crystal; symmetry; system; experiment; method; remark; result
ZnSnSSe; P3m1, no. 156; (0001) biaxial strain, ε = +2%; -; r²SCAN+rVV10; -; computed smallest direct gap 1.019 eV
Ge2H6O2S; Cmcm, no. 63; -; -; evGW0@r²SCAN; -; computed smallest direct gap 5.745 eV
hexagonal CrSi2; -; (0001) biaxial strain, ε = -1.5%; unstrained CrSi2 (P6222): smallest direct gap = 0.67 eV (optical absorption); HSE06; -; "computed smallest direct gap 1.719 eV; energy relative to the unstrained cell 8.465 meV/atom; mean in-plane stress, positive in tension -7.929 GPa"
In2O3; Pbca, no. 61; -; In2O3 (cubic, Ia-3): band gap = 2.8 eV; DD-RSH-CAM; -; computed smallest direct gap 3.634 eV
ZrP2O6H2; P-3m1, no. 164; (0001) biaxial strain, ε = -0.8%; -; LDA; -; computed smallest direct gap 4.400 eV
Lu2C2N4O; C2/c, no. 15; cell parameters taken from La2C2N4O; -; r²SCAN+rVV10; -; computed smallest direct gap 3.646 eV
ZrSrN2; I-42d, no. 122; -; -; PBEsol; -; computed smallest direct gap 2.396 eV
C26H26S2; P-1, no. 2; -; -; DD-r²SCANH; -; computed smallest direct gap 4.173 eV
K2TaNbO6; Cm; -; -; PBEsol; -; computed smallest direct gap 2.293 eV
rhombohedral WS2; -; -; smallest direct gap = 2.06 eV (3R, 77 K, A exciton transition energy, exciton binding not added); PBEsol; -; computed smallest direct gap 1.921 eV
Mg2Si; Fm-3m; +2.4% uniaxial strain along [111], other dimensions held; unstrained Mg2Si (Fm-3m): smallest direct gap = 2.17 eV (roughly, at 77 K, by reflectivity); r²SCAN; -; computed smallest direct gap 2.208 eV
AuNaS2; Cmcm, no. 63; -; -; PBE0; -; computed smallest direct gap 2.551 eV
PdSeBr; C2/m, no. 12; -; -; r²SCAN; -; computed smallest direct gap 1.206 eV
IrLi2AgH6; P-3m1, no. 164; (0001) biaxial strain, ε = +1%; -; HSEsol; -; computed smallest direct gap 3.719 eV
BiAcK2Te4; P2/m, no. 10; -; -; B3LYP; -; computed smallest direct gap 2.587 eV
GeClF3; Cmc2_1, no. 36; pressure: 3 GPa; -; LDA; -; computed smallest direct gap 3.779 eV
Sc2Sr2O5; P4/mmm, no. 123; ε_[100] = -2%, uniaxial; -; HSE06; -; "computed smallest direct gap 3.535 eV; energy relative to the unstrained cell 0.208 meV/atom; uniaxial stress, positive in tension -0.256 GPa"
RhAuS2; P2/c, no. 13; -; -; r²SCAN50; doubtful; computed smallest direct gap 3.344 eV
Ti3PbO7; P2_1/m, no. 11; -; -; N12; -; computed smallest direct gap 2.258 eV
Rb2LiAuH6; I4/mmm; -0.5% uniaxial strain along [100]; -; PBEsol; -; computed smallest direct gap 2.489 eV
Y4CaSrO8; Amm2, no. 38; (001) biaxial strain, ε = -2.4%; -; HSE06; -; computed smallest direct gap 4.578 eV
Ga2ZnCu2S5; Cm, no. 8; -; -; r²SCAN; -; computed smallest direct gap 0.838 eV
Al2TeS4; C2/m, no. 12; applied [010]–[100] shear of +4.5%; -; DSH; -; computed smallest direct gap 3.103 eV
AlMgCuSe3; Cm, no. 8; -; -; B3LYP; -; computed smallest direct gap 2.348 eV
Ga5Al3PSb7; Pmm2; -; -; PBEsol; -; computed smallest direct gap 0.340 eV
YbLaH2O4; Pm, no. 6; (100) biaxial strain, ε = -0.8%; -; r²SCAN+rVV10; 4f levels left out; computed smallest direct gap 4.399 eV
InCd2LiTe4; I-42m, no. 121; -; -; DD-r²SCANH; -; computed smallest direct gap 2.259 eV
LiIO3; P6_3, no. 173; ε_[0001] = -1%, uniaxial; -; HSE06@PBE; -; computed smallest direct gap 4.894 eV
HgSnPbSe3; P2_1/m, no. 11; -; -; HSE06; -; computed smallest direct gap 1.170 eV
Sn3CdMg2O6; Cm, no. 8; -; -; HSE06; -; "computed smallest direct gap 2.581 eV; hole mass (harmonic mean over directions) 0.822 m_e"
NbY3O7; Cmcm, no. 63; -; -; HSE06; -; "computed smallest direct gap 4.562 eV; hole mass (harmonic mean over directions) 1.843 m_e"
CS2; Pnma, no. 62; -; -; r²SCAN+rVV10; -; computed smallest direct gap 3.229 eV